| Crystal | Space group | System | Functional | Remark | Result | experiment |
|---|---|---|---|---|---|---|
| ordered Cd<sub>0.5</sub>Zn<sub>0.5</sub>Te | P1, #1 | gallium atom occupying a zinc lattice site (site 3 of 4), 1 out of 8 | HLE16 | - | calculated widest gap near the Fermi level 1.232 eV; calculated gap between filled and empty levels 0.000 eV | - |
| ordered PbS<sub>0.75</sub>Se<sub>0.25</sub> | P-1, #2 | neutral antisite selenium on the sulfur sublattice (site 2 of 4), 32-atom host supercell | DD-PBE0 | - | calculated widest gap near the Fermi level 0.658 eV; calculated gap between filled and empty levels 0.658 eV | - |
| wolframite-type magnesium molybdate | P2/c, #13 | silver atom occupying a molybdenum lattice site, 1 out of 4 | MN15 | doubtful | calculated widest gap near the Fermi level 2.785 eV | MgMoO4 (C2/m): optical gap = 4.97 eV (the energy at which the edge's Urbach tails converge, from 100 to 500 K, by optical absorption, on a single crystal) |
| Lu2 O4 Zn1 | C2/m, #12 | silver atom occupying a zinc lattice site, 1 out of 4 | DFT-HSE06 | - | calculated widest gap near the Fermi level 2.504 eV; calculated gap between filled and empty levels 1.586 eV; net spin moment of the cell 1 μB; largest spin moment on one atom 0.376 μB | - |
| ordered CdS<sub>0.6</sub>Se<sub>0.4</sub> | Imm2, #44 | neutral sulfur monovacancy (site 2 of 2), 30-atom host supercell | DFT-HSE06 | - | calculated widest gap near the Fermi level 2.142 eV; calculated gap between filled and empty levels 2.142 eV | - |
| ε-vanadyl phosphate | Cc, #9 | - | LAK | - | calculated widest gap near the Fermi level 2.067 eV; calculated gap between filled and empty levels 2.067 eV | - |
| CaGeO3 perovskite | Pnma | Se substituting for O (4-fold site), 1 in 24 | optB86b-vdW | - | calculated widest gap near the Fermi level 1.397 eV; calculated gap between filled and empty levels 1.397 eV | - |
| β-cristobalite SiO2 | I-42d | Pd substituting for Si, 1 in 16 | DFT-HSE06 | - | calculated widest gap near the Fermi level 2.894 eV; calculated gap between filled and empty levels 2.538 eV; net spin moment of the cell 2 μB; largest spin moment on one atom 0.842 μB | undoped SiO2 (amorphous, fused silica): band gap = 9.0 eV (298 K) |